Calculated properties

| Formula | Space group | Case | Method | Remark | Result | measured |
|---|---|---|---|---|---|---|
| Ti2PtS2Se4 | P3m1, No. 156 | - | DFT-LDA | - | computed band gap 0.0 eV | - |
| GaSnSb | P-3m1 | +3% uniaxial strain along [1-100] | optB86b-vdW | - | mean atomic volume 32 A^3/atom | - |
| ZnIn2GeO6 | R3, No. 146 | - | DFT (PBEsol) | - | incompressibility 146 GPa | - |
| ZnHgS2 | P-4m2 | - | PET-OMat-S (machine-learned potential) | - | average κL at 300 K 2.866 W m⁻¹ K⁻¹; phonon thermal conductivity perpendicular to the c-axis at 300 K 3.462 W m⁻¹ K⁻¹; κph ∥ c at 300 K 1.675 W m⁻¹ K⁻¹; orientation-averaged phonon thermal conductivity at 300 K for isotopically pure material 2.919 W m⁻¹ K⁻¹ | - |
| ordered Ge0.5Si2.5C | Pmm2, No. 25 | - | SCAN+rVV10 | - | electronic density of states near the Fermi level (within about 0.2 eV) 0.051 states/eV per atom | - |
| cubic BP | - | under uniaxial strain of -3.6% in the [001] direction | PET-OMAD-S (machine-learned potential) | - | average κL at 300 K 488.2 W m⁻¹ K⁻¹; phonon thermal conductivity perpendicular to the c-axis at 300 K 507.2 W m⁻¹ K⁻¹; κph ∥ c at 300 K 450.3 W m⁻¹ K⁻¹; orientation-averaged phonon thermal conductivity at 300 K for isotopically pure material 544.6 W m⁻¹ K⁻¹ | unstrained BP (F-43m): thermal conductivity 490 W/(m K), thermal conductivity 490 W/(m K) (295 K, time-domain thermoreflectance), thermal conductivity 350 W/(m K) (300 K) |
| Ag2CdZrO4 | I-4, No. 82 | - | DFT (PBEsol) | doubtful: the gap is so narrow that the bands may be crossed or inverted | computed minimum direct energy gap 0.183 eV | - |
| Ti3AsN2 | P6_3/mmc, No. 194 | - | MACE-MPA-0 (machine-learned potential) | - | ΔEf -1.4 eV per atom | - |
| ZrCuSn | P63mc | +1.5% biaxial strain in the (0001) plane | r2SCAN meta-GGA | without LO-TO splitting | highest optical phonon frequency at Γ 197 cm^-1 | - |
| MgLaCuP2 | Cm | - | HSE06 hybrid DFT | - | computed band gap 1.1 eV | - |
| ScGa2AlN4 | P-4m2, No. 115 | - | r2SCAN meta-GGA | - | ΔEf -1.2 eV per atom | - |
| ordered Ga0.75Al0.25N | R3m, No. 160 | under uniaxial strain of +0.8% in the [11-20] direction | DFT (PBEsol) | - | lowest Γ-point phonon frequency excluding acoustic modes (imaginary reported as negative) 102.5 cm^-1 | - |